As measured, V3Sn (cubic, Pm-3n) has a formation enthalpy of -66.9 kJ/mol, or -0.173 eV/atom (298 K). We ran DFT (r2SCAN) on V3Sn (space group Cmcm) (spin polarisation off) and found that its formation energy per atom is -0.07 eV per atom.
When Ge2SiO6 (space group Cmc21) is calculated with r2SCAN+rVV10, the cell volume per atom is 10.7 Å³/atom.
We ran DFT (r2SCAN) on CsLiSe (space group P213) and found that its cell volume per atom is 30.4 Å³/atom.
We ran DFT (r2SCAN) on Li2MoNF5 (space group P-1) and found that its calculated lowest direct bandgap is 1.45 eV.
When CaPt4B4 (space group P42/n) is calculated with DFT (r2SCAN), the magnetic moment is 0.00 Bohr magnetons per atom.
We ran DFT (r2SCAN) on CaCo3Ni2 (space group P6/mmm) and found that its magnetic moment is 1.04 Bohr magnetons per atom.
We ran r2SCANh on Ba2Sr2Nb2O9 (space group C2/c) and found that its calculated lowest direct bandgap is 4.53 eV, its mass per unit volume is 5.75 g cm⁻³ and its energy relative to competing phases is 3 meV per atom.
We ran hybrid DFT (HSE06) on K4TlF5 (space group Immm) and found that its calculated lowest direct bandgap is 4.69 eV, its mass per unit volume is 3.77 g cm⁻³ and its energy relative to competing phases is 13 meV per atom.
We ran DFT (r2SCAN) on Sr2VH2O2 (space group I4/mmm) and found that its cell volume per atom is 14.7 Å³/atom.
When cinnabar-type HgSe (space group P3221) is calculated with r2SCAN+D4, the magnetic moment is 0.00 Bohr magnetons per atom.
Experimentally, RbFeCl4 (Pnma) has a volume of 31.08 Å³/atom (293 K, diffraction). When rubidium tetrachloroferrate(III) (space group R-3m) is calculated with r2SCAN+U+rVV10, the cell volume per atom is 26.4 Å³/atom.
When Sr2CdP2 (space group Cmc21) is calculated with hybrid DFT (HSE06), the calculated lowest direct bandgap is 1.61 eV.
We ran DFT (r2SCAN) on Na5InS4 (space group P21/m) and found that its magnetic moment is 0.00 Bohr magnetons per atom.
When CuFe2S3 (space group Cc) is calculated with DFT (r2SCAN), the formation energy per atom is -0.54 eV per atom.
We ran r2SCAN with spin-orbit coupling in second variation on WMnB (space group Pnma) and found that its orbital magnetic moment of the most magnetic atom (r2SCAN) is 0.061 Bohr magnetons.
When IrAsS (space group Pca21) is calculated with DFT (PBE), the formation energy per atom is -0.58 eV per atom.